First-principles data

MnCu₂Ge in #63
functional: r²SCAN
remark: doubtful
average DOS within approximately ±0.4 eV of the Fermi level: 0.385 states/eV per atom

Hf3Mo2Pd in Cmmm, (010) surface, 6.9 Å film
functional: PBEsol
average DOS within approximately ±0.2 eV of the Fermi level: 1.042 states/eV per atom

Ni₆SiS₂ in #107, (100) slab, d_slab = 6.9 Å
functional: LDA (VWN)
average DOS within approximately ±0.2 eV of the Fermi level: 0.768 states/eV per atom

YSO in Cmce, neutral Cu interstitial, 36-atom cell
functional: LDA
remark: doubtful
net spin magnetic moment per cell: 0.333 μ_B
largest on-site spin moment: 0.126 μ_B

Nb₈V₂Mo in #12, (110) slab, d_slab = 8.7 Å
functional: MACE-MPA-0 (machine-learned potential)
γ_surf: 2.37 J/m2

Ni3Fe in P4/nmm
functional: PBEsol
average DOS within approximately ±0.4 eV of the Fermi level: 1.315 states/eV per atom
spin polarization P close to the Fermi level: -44.94 %
largest on-site spin moment: 2.405 μ_B
lab value: Ni3Fe (Pm-3m): ordered moment 2.75 μB (for Fe, neutron diffraction)

YWN₃ in #26, (010) slab, d_slab = 11.8 Å
functional: HSE06
γ_surf: 0.97 J/m2

LiPoO₂Br in #11
functional: HISS
computed VBM–CBM gap: 4.80 eV